Cr3Pt in #221
functional: rMS-RPBEl
volume: 12.3 Å³/atom
lab value: Cr3Pt (Pm-3n): volume = 13.08 Å³/atom (diffraction)

TiNbMo6 in P4/mmm
functional: WC
density of states within about 0.2 eV of the Fermi level: 0.618 states/eV per atom

Pd7Cd in #225, biaxial ε∥ = +1.2%, (110) plane
functional: GGA-PBEsol
density of states within about 0.2 eV of the Fermi level: 1.454 states/eV per atom
energy relative to the unstrained cell: 3.626 meV/atom
mean in-plane stress, positive in tension: 3.212 GPa

Pb5HgO6 in C2/m
functional: GGA-PBEsol
mean electron mass: 0.18 m_e

Li2MnCl4 in #121, moments aligned in the same direction
functional: GGA-PBEsol
net moment: 0.71 μB/atom

Ag4CuAuTa2Te8 in I-4m2
functional: PET-OMat-S (machine-learned potential)
lowest optical phonon at the zone centre (negative if imaginary): 23.52 cm⁻¹

Ti3Pt4 in #139
functional: PET-OMat-S (machine-learned potential)
volume: 16.1 Å³/atom

Al2PAs in #31, +2.4% strain along the [010] axis, no transverse cell relaxation
functional: GGA-PBEsol
static permittivity: 11.3

La4PdO7 in #12, -3% uniaxial deformation along [100]
functional: GGA-PBEsol
theoretical smallest direct gap: 0.708 eV

FrNa2Ag3Sb2 in #166
functional: GGA-PBEsol
mean electron mass: 0.10 m_e

BaTaP2 in #166
functional: r²SCAN
volume: 22.4 Å³/atom

Fr4AuBr3 in Cmmm
functional: GGA-PBEsol
mean electron mass: 0.53 m_e